Computed values

| formula | space group | system | functional | computed largest energy gap near the Fermi level [eV] | computed gap between the highest occupied and lowest unoccupied levels [eV] | observed |
|---|---|---|---|---|---|---|
| K3B2Ta3O12 | P-62m, #189 | silicon-on-boron substitution (Si_B), 1 out of 4 | DFT-PBEsol | 2.862 | 0.000 | undoped K3B2Ta3O12 (P-62m): band gap = 4.2 eV (powder) |